{"formula": "Be2 P3 Sb1 Si2", "sg": "C2, #5", "xc": "DFT (r2SCAN)", "formation energy per atom [eV per atom]": -0.28}
{"formula": "Ga2 Ru1", "sg": "Fddd, #70", "xc": "DFT (r2SCAN)", "formation energy per atom [eV per atom]": -0.44, "experiment": "formation enthalpy = -123 kJ/mol, or -0.4249 eV/atom (powder, high-temperature direct synthesis calorimetry)"}
{"formula": "ZrP2O7", "sg": "Pnnm", "xc": "hybrid DFT (HSE06)", "formation energy per atom [eV per atom]": -2.79}
{"formula": "Cu4 Ge4 Nd3", "sg": "Immm, #71", "xc": "DFT-PBEsol", "formation energy per atom [eV per atom]": -0.64}
{"formula": "Au1 Cu8 Ho8 Pb7", "sg": "Fmm2, #42", "xc": "DFT (r2SCAN)", "formation energy per atom [eV per atom]": -0.46}
{"formula": "In2 Mg1 N4 Si1", "sg": "I-42m, #121", "xc": "DFT (r2SCAN)", "formation energy per atom [eV per atom]": -0.68}
{"formula": "hexagonal MnNiGa", "sg": "P63/mmc", "xc": "DFT (r2SCAN)", "formation energy per atom [eV per atom]": -0.36}
{"formula": "Ti3GeN2", "sg": "P63/mmc", "xc": "DFT (r2SCAN)", "formation energy per atom [eV per atom]": -1.50}
{"formula": "RhGaGe", "sg": "P21/m", "xc": "DFT (r2SCAN)", "formation energy per atom [eV per atom]": -0.34}
{"formula": "Al3 Er1 Ni2", "sg": "P6/mmm, #191", "xc": "BEEF-vdW", "formation energy per atom [eV per atom]": -0.66}
{"formula": "Ga1 In1 O4 Zn1", "sg": "P2/m, #10", "xc": "hybrid DFT (HSE06)", "formation energy per atom [eV per atom]": -1.74}
{"formula": "Al8 Ir1 Y2", "sg": "P4/mmm, #123", "xc": "DFT (r2SCAN)", "formation energy per atom [eV per atom]": -0.60}